DFT results

compound; space group; experiment; functional; result
AlSb; F-43m; shear modulus 31.9 GPa, Young's modulus 79.4 GPa (zincblende, isotropic polycrystal average), Poisson's ratio 0.268 (isotropic average of measured elastic constants), C11 89.39 GPa (sphalerite, 300 K, ultrasonic wave propagation), C12 43.4 GPa (cubic); MS2; "isotropic shear modulus 32.1 GPa; isotropic Young's modulus 80.6 GPa; isotropic Poisson's ratio 0.257; elastic constant C11 85.4 GPa; elastic constant C12 40.4 GPa; elastic constant C13 40.4 GPa"
lanthanum calcium oxoborate; Cm, no. 8; -; rVV10; "elastic constant C33 154 GPa; elastic constant C44 31.5 GPa; elastic constant C66 46.6 GPa"
indium monophosphide; -; shear modulus 34 GPa, Young's modulus 89 GPa, Poisson's ratio 0.36, C11 102.2 GPa (zinc-blende, single crystal, 298 K, average of three measurements, ultrasound velocity), C12 56.1 GPa; vdW-DF2; "isotropic shear modulus 27.3 GPa; isotropic Young's modulus 68.6 GPa; isotropic Poisson's ratio 0.257; elastic constant C11 71.2 GPa; elastic constant C12 34.8 GPa; elastic constant C13 34.8 GPa"
L12 FePd3; Pm-3m; ordered moment 2.73 μB (AuCu3 type, for Fe, literature value, atomic order possibly incomplete), ordered moment 0.51 μB (Cu3Au type, for Pd, ordered state); PBE0; "spin moment of Fe 3.85 μB; spin moment of Pd 0.35 μB"
Ba2YGaTe5; Cmc21; -; r²SCAN; formation energy -1.54 eV per atom
BT4; Pmmn, no. 59; static permittivity 40 (ceramic, at 4 GHz); revPBE; static dielectric constant 86.1
ScAg2; I4/mmm; -; HSEsol; volume 18.1 Å³ per atom
potassium enneahydridorhenate; P-62m, no. 189; a = 9.599, c = 5.549 Å (diffraction); B3LYP; "lattice constant a 9.665 Å; lattice constant c 5.662 Å"
Ga2 Ru1; Fddd, no. 70; -; rev-vdW-DF2; volume 14.2 Å³ per atom
sillenite-type Bi12TiO20; -; -; vdW-DF-cx; formation energy -1.47 eV per atom
Ti2AlN MAX phase; -; longitudinal speed of sound 8.553 km/s (polycrystal, resonant ultrasound spectroscopy), transverse speed of sound 5.1 km/s (polycrystal, ultrasonic pulse echo), Debye temperature 692 K (211 MAX phase, calorimetric); revTPSS; "longitudinal speed of sound 8.75 km/s; transverse speed of sound 5.38 km/s; Debye temperature 751 K"
CuAs2O4; P42/mbc; a = 8.592, c = 5.573 Å (tetragonal trippkeite (schafarzikite type), crystal structure determination); MS2; "lattice constant a 8.749 Å; lattice constant c 5.515 Å"